Simulation summary

According to DFT (PBEsol), NiPt3MoSi7 (space group Pmm2) has a mean atomic volume of 15 Å³ per atom.
According to EAM (force field), Cu4PtPd4Co4 (space group I4/m) has a mean atomic volume of 13 Å³ per atom.
According to sX-LDA, antimony(III) hydride (space group Ama2) (remark: doubtful: it relaxed to a cell whose proportions differ from the given one's by over 8%) has a mean atomic volume of 16 Å³ per atom.
According to hybrid DFT (HSE06), AgTi2 (space group I4/mmm) (-0.75% uniaxial strain along [001]) has a mean atomic volume of 17 Å³ per atom.
According to CAM-B3LYP, LiSe (space group P63/mmc) has a mean atomic volume of 20 Å³ per atom.
At the DFT (PBEsol) level, Ni3Nb (space group P21/m) shows a mean atomic volume of 12 Å³ per atom. Experiment gives Ni3Nb (Pmmn) a volume of 12.44 Å³/atom (diffraction).
At the MACE-MPA-0+D3(BJ) (machine-learned potential) level, SnTiSr2O6 (space group Pmm2) shows a mean atomic volume of 13 Å³ per atom.
At the MACE-MPA-0 (machine-learned potential) level, kesterite copper zinc tin sulphide (at 4 GPa) shows a mean atomic volume of 19 Å³ per atom. Experiment gives Cu2ZnSnS4 (I-4) at ambient pressure a volume of 20.02 Å³/atom (293 K, diffraction).
According to r2SCAN-L, Ta (space group R-3m) has a mean atomic volume of 19 Å³ per atom. In the lab, Ta (P-421m) shows a volume of 18.41 Å³/atom (diffraction).
According to DFT-LDA, MgLa2SiO6 (space group R-3) has a mean atomic volume of 11 Å³ per atom.
At the DFT (r2SCAN) level, cubic gallium(III) antimonide shows a mean atomic volume of 29 Å³ per atom.
According to hybrid DFT (HSE06), Fe2Al (space group P-3m1) has a mean atomic volume of 13 Å³ per atom.